DFT results

We ran PBE on a substitutional Mo impurity at the Ti site (site 2 of 2) in orthorhombic Ti2HfCN2 in Imm2 (substituted fraction x = 1/10) and found that its density of states within about 0.4 eV of the Fermi level is 0.335 states/eV per atom.
When a (100) film of HfSi (about 10 Å thick, with Pt for the outermost Hf) is calculated with PBE, the density of states within about 0.2 eV of the Fermi level is 0.455 states/eV per atom.
We ran r2SCAN on orthorhombic PtSi in Pnma and found that its volume is 15.1 Å³/atom. Experiment gives PtSi (Pnma) a volume of 14.79 Å³/atom (diffraction).
When a (111) slab of cubic Tl2WCl6 in Fm-3m (slab thickness = 5.8 Å) is calculated with PET-OMAD-S (machine-learned potential), the surface energy is 0.06 J/m2.
We ran GFN1-xTB (tight binding) on monoclinic InGa2Al3P6 in Cm and found that its bulk modulus is 70 GPa.
We ran LDA on a (001) slab of columbite-type SnO2 (slab thickness = 5.3 Å) and found that its electron affinity is 6.71 eV. As measured, SnO2 (P42/mnm) has an electron affinity of 5 eV.
When CaF2-type CoSi2 is calculated with MACE-MPA-0 (machine-learned potential), the volume is 13.0 Å³/atom. Measurements on it find a volume of 12.87 Å³/atom (diffraction).
We ran r²SCAN+D3(BJ) on a sheet of WMoS2Se2 in Pm (1 layer) and found that its electron affinity is 3.96 eV.
When a neutral vacancy on the Nb sublattice in rhombohedral TaNbC2 in R-3m (28-site supercell, all Δμ = 0 relative to the elemental phases) is calculated with r2SCAN, the formation energy is 3.81 eV.
We ran PET-OMat-S (machine-learned potential) on tetragonal Fe2Co3Ni3 in P-4m2 and found that its formation energy is -0.04 eV/atom.
When the (010) surface of rammelsbergite (NiAs2) in Pnnm (14.4 Å film) is calculated with LDA, the work function is 5.08 eV.
When a (11-20) slab of rhombohedral Sc3InN4 in R-3m (slab thickness = 8.1 Å) is calculated with PBE, the mean distance to the nearest neighbour is 2.152 Å, the distance between the film's outermost nuclei is 6.627 Å and the shortest distance between two atoms is 2.054 Å.
When an atomically thin sheet of tetragonal MgPbO2 in P4mm (1-layer) is calculated with HSE06@PBE, the calculated band gap is 3.12 eV.
We ran PET-OMat-S (machine-learned potential) on orthorhombic CoNiB in Ima2 and found that its bulk modulus is 257 GPa.
When a slab model of the (11-20) surface of NbN (≈9-Å-thick layer) is calculated with LDA, the density of states within about 0.2 eV of the Fermi level is 0.562 states/eV per atom.
When K substituting for Tl in TlPF6 in R-3m (1 in 4) is calculated with PBEsol, the lattice constant a is 5.353 Å, the lattice constant c is 14.53 Å, the mean distance from the doped site to its 12 nearest neighbours is 3.050 Å and the change in volume per atom is -1.587 %.
When a neutral vacancy on the O sublattice (next to 2 Ir and 1 Ru) in orthorhombic RuIrO4 in Cmmm (biaxial ε∥ = -1.5% on (100) ≡ {110}_tet, 24 atoms/cell) is calculated with PBEsol, the density of states within about 0.4 eV of the Fermi level is 0.526 states/eV per atom.
When a neutral vacancy on the Mg sublattice in rhombohedral MgZnHf2O6 in R3 (40 atoms/cell) is calculated with PBE, the net spin moment of the cell is 2 μB and the largest spin moment on one atom is 0.279 μB.
When MgCd2Ag3 in P-3m1 is calculated with PET-MAD-S 1.6 (machine-learned potential), the transverse speed of sound in a polycrystal is 1.469 km/s and the elastic Debye temperature is 186.9 K.
We ran PBEsol on a slab model of the (001) surface of NiSi (≈9-Å-thick layer) and found that its work function is 4.78 eV.
We ran LDA on a substitutional C impurity at the N site in H4NF-I (substituted fraction x = 1/6) and found that its net spin moment of the cell is 1 μB and its largest spin moment on one atom is 0.591 μB.
We ran HSE06 on CuTaS3 in Pnma and found that its calculated widest gap near the Fermi level is 1.185 eV and its calculated gap between filled and empty levels is 1.185 eV. When it is measured, the band gap is 1.24 eV (photoluminescence).
We ran HSE06@PBE on a (010) slab of monoclinic GeSi2N4 in P2_1/m (slab thickness = 4.5 Å) and found that its electron affinity is 5.02 eV.
We ran PBE on chalcopyrite AgGaS2 in I-42d and found that its lattice constant a is 5.772 Å and its lattice constant c is 10.62 Å. As measured, it has a = 5.753, c = 10.28 Å (chalcopyrite).